1. TaNb<sub>2</sub>N (tantalum niobium nitride) (Cmmm): r²SCAN+rVV10 volume 14.8 Å³ per atom
2. In2As (P63/mmc): r²SCAN+SOC volume 23.8 Å³ per atom
3. ZrOSe (P4/nmm): HISS+SOC volume 14.7 Å³ per atom
4. cubic perovskite barium metatitanate: HSE06 hybrid DFT volume 12.6 Å³ per atom; vs observed: volume = 12.89 Å³/atom (diffraction)
5. SiGe7 (P3m1): r2SCAN meta-GGA volume 22.4 Å³ per atom
6. MgY<sub>3</sub>Si<sub>2</sub> (magnesium yttrium silicide) (P4/mmm): PET-OMAD-S (machine-learned potential) volume 22.6 Å³ per atom
7. intermetallic Ba<sub>2</sub>CuAl (R3m): HSE06 hybrid DFT volume 41.1 Å³ per atom
8. Be2Sn2PAs3 (C2), +3% biaxial strain in the (001) plane: PET-OMAD-S (machine-learned potential) volume 22.1 Å³ per atom
9. niobium monoarsenide (P4/nmm): PET-MAD-S 1.6 (machine-learned potential) volume 17.3 Å³ per atom; vs observed: NbAs (I41md): volume = 17.39 Å³/atom (diffraction)
10. V<sub>3</sub>B<sub>4</sub> (vanadium boride) (Immm), +2% uniaxial strain along [100]: DFT (PBEsol) volume 8.4 Å³ per atom; vs observed: unstrained V3B4 (Immm): volume = 8.62 Å³/atom (295 K, diffraction)
11. ZnV2O6 (C2): DFT (PBEsol) (remark: doubtful: a label or description may not fit the structure that was computed) volume 13.3 Å³ per atom
12. Cs2P2SO5 (Imm2), -1% biaxial strain in the (001) plane: r2SCAN meta-GGA volume 23.5 Å³ per atom
13. intermetallic ScAgGa (P-6m2), +0.75% uniaxial strain along [1-100]: HISS volume 18.6 Å³ per atom
14. Sc<sub>6</sub>Bi<sub>3</sub>SbTe<sub>2</sub> (C2): HSE06 hybrid DFT volume 26.0 Å³ per atom
15. Li<sub>2</sub>AuBr (lithium gold bromide) (Fm-3m): PET-MAD-S 1.6 (machine-learned potential) volume 19.7 Å³ per atom
16. In<sub>2</sub>AsN (P4/mmm): r2SCAN meta-GGA volume 18.1 Å³ per atom
17. Ca2Al3 (Fdd2): optB86b-vdW volume 24.0 Å³ per atom
18. intermetallic Pt<sub>5</sub>AuIn<sub>2</sub> (I4/mmm): DFT (PBEsol) volume 16.2 Å³ per atom
19. MgSnPBi (I2<sub>1</sub>2<sub>1</sub>2<sub>1</sub>): PET-OMAD-S (machine-learned potential) volume 29.7 Å³ per atom
20. Si<sub>5</sub>C<sub>2</sub>Ge<sub>3</sub> (R3m), at 8 GPa: GFN1-xTB (tight binding) volume 16.7 Å³ per atom
21. CoSnCl<sub>5</sub>F (P1), at 2 GPa: r²SCAN+rVV10 volume 20.0 Å³ per atom
22. CsVI<sub>3</sub> (cesium vanadium iodide) (P6<sub>3</sub>/mmc): B3LYP (remark: not the ground state) volume 45.2 Å³ per atom; vs observed: volume = 38.72 Å³/atom (diffraction)
23. intermetallic ScPd<sub>4</sub>ZnGa<sub>2</sub> (P4/mmm): OFR2 volume 14.8 Å³ per atom
24. Bi<sub>2</sub>S<sub>2</sub>ICl (Pm): HSE06+D3(BJ) volume 29.3 Å³ per atom